{"formula": "GaAlNSb", "sg": "Pmm2", "xc": "MACE-MPA-0 (machine-learned potential)", "remark": "doubtful: it relaxed to a cell whose proportions differ from the given one's by over 8%", "volume [Å³ per atom]": 18.5}
{"formula": "SnPb3SSe2Te", "sg": "Fmmm, #69", "xc": "PET-OMat-S (machine-learned potential)", "volume [Å³ per atom]": 30.1}
{"formula": "Y6ScInN8", "sg": "P2/m, #10", "case": "under biaxial strain of -0.5% in the (001) plane", "xc": "DFT-PBE", "volume [Å³ per atom]": 14.0}
{"formula": "rock-salt NaBr", "sg": "Fm-3m", "case": "-2.4% biaxial strain in the (001) plane", "xc": "LAK", "volume [Å³ per atom]": 24.7, "experiment": "unstrained NaBr (Fm-3m): volume 26.65 Å³/atom (305 K, diffraction)"}
{"formula": "ordered Mo0.5W0.5Te2", "sg": "C2/m, #12", "case": "+1.2% [010] uniaxial strain", "xc": "rev-vdW-DF2", "volume [Å³ per atom]": 25.6}
{"formula": "NiMn", "sg": "R-3m", "case": "-3% biaxial strain in the (0001) plane", "xc": "MEAM (force field)", "volume [Å³ per atom]": 11.3, "experiment": "unstrained NiMn (P4/mmm): volume 11.89 Å³/atom (diffraction)"}
{"formula": "ordered Si1.5Ge0.5C", "sg": "Cm, #8", "case": "under biaxial strain of -0.8% in the (001) plane", "xc": "PET-MAD-S 1.6 (machine-learned potential)", "volume [Å³ per atom]": 12.9}
{"formula": "Rb2TaNbO6", "sg": "Fm-3m", "xc": "DFT-r2SCAN", "volume [Å³ per atom]": 13.2}
{"formula": "orthorhombic lanthanum dititanate", "sg": "Cmc21, #36", "case": "-3.6% [010] uniaxial strain", "xc": "DFT-PBEsol", "volume [Å³ per atom]": 12.2, "experiment": "unstrained La2Ti2O7 (P21): volume 12.65 Å³/atom (diffraction)"}
{"formula": "rock-salt VN", "sg": "Fm-3m", "xc": "DFT-PBE", "volume [Å³ per atom]": 8.7, "experiment": "volume 8.79 Å³/atom (diffraction)"}
{"formula": "HfSnSe4", "sg": "P-3m1, #164", "case": "under biaxial strain of -1.6% in the (0001) plane", "xc": "PBE+D3(BJ)", "volume [Å³ per atom]": 24.4}
{"formula": "Co3NiC2", "sg": "Pm, #6", "case": "under biaxial strain of -1.2% in the (001) plane", "xc": "DFT-PBEsol", "volume [Å³ per atom]": 8.8}
{"formula": "SnGe", "sg": "Imm2", "xc": "PET-MAD-S 1.6 (machine-learned potential)", "volume [Å³ per atom]": 29.1}
{"formula": "Cs2TaNbO6", "sg": "P4/mmm, #123", "xc": "DFT-PBEsol", "volume [Å³ per atom]": 13.8}
{"formula": "Sr2TiNbO6", "sg": "P4/mmm", "xc": "PW91", "volume [Å³ per atom]": 12.8}
{"formula": "alpha-quartz silica", "sg": "P3121, #152", "case": "under biaxial strain of +2.4% in the (0001) plane", "xc": "Tersoff (force field)", "volume [Å³ per atom]": 14.0, "experiment": "unstrained SiO2 (P3221): volume 12.54 Å³/atom (diffraction)"}
{"formula": "MoRh", "sg": "R-3m, #166", "case": "under biaxial strain of +2% in the (0001) plane", "xc": "DFT-PBEsol", "volume [Å³ per atom]": 14.8}
{"formula": "KLiH2S2", "sg": "P-4m2, #115", "case": "at 8 GPa", "xc": "DFT-PBEsol", "volume [Å³ per atom]": 14.3}
{"formula": "BaGa2As2", "sg": "P21/c, #14", "case": "under biaxial strain of -1.5% in the (010) plane", "xc": "DFT-PBEsol", "volume [Å³ per atom]": 24.9, "experiment": "unstrained BaGa2As2 (P21/c): volume 25.62 Å³/atom (200 K, diffraction)"}
{"formula": "CdZrCSe", "sg": "P3m1", "case": "-1% uniaxial strain along [0001]", "xc": "DFT-PBE", "volume [Å³ per atom]": 22.9}
{"formula": "Mn2Cu2GeSb", "sg": "Pmm2, #25", "case": "under biaxial strain of +2% in the (100) plane", "xc": "PET-OMat-S (machine-learned potential)", "volume [Å³ per atom]": 15.9}
{"formula": "hexagonal-diamond germanium", "case": "under biaxial strain of -2.4% in the (0001) plane", "xc": "DFT-PBEsol", "volume [Å³ per atom]": 22.1, "experiment": "unstrained Ge (Fd-3m): volume 22.63 Å³/atom (298 K, diffraction)"}
{"formula": "AlB3N4", "sg": "Imm2, #44", "case": "at 1.5 GPa", "xc": "GFN1-xTB (tight binding)", "volume [Å³ per atom]": 10.3}
{"formula": "LuAgV4O12", "sg": "P-1, #2", "case": "under biaxial strain of +0.5% in the (001) plane", "xc": "DFT-PBEsol", "volume [Å³ per atom]": 14.7}